DFT results

* Ba2PdAg (Fm-3m), (1 1 0) facet: r2SCAN+rVV10 vacuum work function 2.18 eV
* H2N–Si(O)–NH–Si–NH2 dimers at +1% strain: GGA-PBE strain and steric energy penalty 0.42 eV per dimer, ionisation energy 3.62 eV
* LaCo2Ge2 (I4/mmm): r2SCAN meta-GGA calculated density 7.70 g/cm^3, energy above the convex hull of competing phases -19 meV atom⁻¹, cohesive energy of the solid 4.77 eV per atom, total density of states (TDOS) at EF 0.64 per eV per atom
* barrier layer of 2 nm TiN whose Σ5(210) grain boundaries are stuffed with scandium and oxygen: GGA-PBE energy of solution of a Cu atom 0.601 eV, energy barrier for Cu migration 0.691 eV, GB energy 1.38 J m⁻²
* LiGe2N3 (Cmc2_1): r2SCAN meta-GGA high-frequency dielectric constant ε∞ (r2SCAN) 4.82
* Pb2(HF2)(PF6)F2 (P-1): r2SCAN+rVV10 depth of the in-gap state of the self-trapped hole 2.94 eV, energy gain upon hole self-trapping 1.19 eV
* Ti9Mo2Re6Cd2 (I4/mmm), (0 0 1) facet: r2SCAN+rVV10 vacuum work function 3.94 eV
* TlHfSeS (P3m1): r2SCAN+rVV10 enthalpy of formation -1.23 eV per atom
* Sr2MnFeO6 (P3m1): r2SCAN+U calculated density 5.35 g/cm^3, energy above the convex hull of competing phases 25 meV atom⁻¹
* Na3YBr6 (P2_1/c): PET-MAD corrected by r2SCAN+rVV10, by classical dynamics log₁₀ Dtr of Na (or upper bound) at 600 K for a vacancy fraction of 2% on its sublattice (classical MD, DFT-corrected potential) -7.03 cm²/s, log σ_ion (or upper bound) for Na at T = 600 K and 2% Na-site vacancy concentration -2.33 log₁₀ of S/cm
* herzenbergite (SnS): r2SCAN meta-GGA enthalpy of formation -0.49 eV per atom [lab value: formation enthalpy -100 kJ/mol (298 K)]
* B2 ZrRh: r2SCAN+rVV10 volume 17.5 Å^3/atom [lab value: volume 17.89 Å³/atom (diffraction)]